DFT results

1. 1T-ZrSe2 (P-3m1), on the r2SCAN+rVV10 structure: an optimally tuned hybrid with spin-orbit coupling calculated energy gap 0.91 eV [experimental value: band gap 1.2 eV (1T)]